DFT results

* proustite (Ag3AsS3): r2SCAN average electron effective mass 0.47 m0
* hafnium zirconium oxide (HfZrO4) (P-4m2): GW (G₀W₀@PBE) computed band gap E_g 5.91 eV
* In3GaN2As2 (P-4m2): PET-OMAD-S (machine-learned potential) elastic stiffness coefficient c44 34.89 GPa, Voigt-Reuss-Hill Poisson ratio ν_VRH 0.344, Vickers hardness (empirical model) 4.482 GPa, longitudinal sound velocity v_l (polycrystalline) 4.507 km/s, transverse sound velocity v_t of the polycrystalline aggregate 2.196 km/s, Debye temperature from elastic constants 270.8 K
* ruthenium manganese oxide (RuMnO4) (Pmmm), -3% equibiaxial strain in (001): PBEsol density of electronic states g(E) within roughly 0.4 eV on either side of the Fermi level 0.518 states/eV per atom, spin polarisation in the vicinity of the Fermi level -0.11 %, largest single-site spin moment (m_max) 2.395 μ_B, energy difference ΔE with respect to the unstrained lattice 35.88 meV atom⁻¹, average in-plane normal stress (+ tensile, − compressive) -19.74 GPa
* magnesium tin zinc oxide (MgSn2ZnO4) (P4mm): PBE+D3(BJ) volume 14.6 Å^3/atom
* 1T-SnSe2 (P-3m1): PBE+D3(BJ) volume 25.6 Å^3/atom; vs experimental value: volume 25.73 Å³/atom (diffraction)
* Sr2NiNbO6 (Fm-3m): PBE+U ΔH_f -2.71 eV atom⁻¹
* lead tin sulfide (Pb6SnS7) (R-3), -3% [11-20] uniaxial strain, lateral dimensions fixed: PBEsol energy difference ΔE with respect to the unstrained lattice 7.083 meV atom⁻¹, uniaxial stress σ (positive in tension) -3.126 GPa
* yttrium platinum silicide (YPt2Si2) (I4/mmm): PBE unit-cell parameter a 4.191 Å, lattice parameter c 9.879 Å, density 10.24 g/cc, average nearest-neighbor distance 2.558 Å
* anatase-type ZrO2, +3% equibiaxial strain in (001): rigid-ion Morse (force field) volume 14.7 Å^3/atom; vs experimental value: unstrained ZrO2 (P21/c): volume 11.88 Å³/atom (diffraction)
* ThAu2Al2 intermetallic (P4/nmm), -0.75% equibiaxial strain in (110): PBEsol density of electronic states g(E) within roughly 0.2 eV on either side of the Fermi level 0.406 states/eV per atom, energy difference ΔE with respect to the unstrained lattice 1.410 meV atom⁻¹, average in-plane normal stress (+ tensile, − compressive) -1.472 GPa
* W4S7Se (P3m1), +0.8% equibiaxial strain in (0001): PBE+D3(BJ) (remark: doubtful) average ε_∞ 11.95
* B1 BaO: optB88-vdW computed band gap E_g 2.00 eV; vs experimental value: band gap 3.95 eV
* B2PSb (P3m1): r2SCAN computed E_g^dir 1.355 eV
* Ga2AlNP2 (Imm2), 20 GPa: PBE computed E_g^dir 0.621 eV
* W4SeTe7 (Pm): LDA (remark: doubtful) average electron effective mass 0.47 m0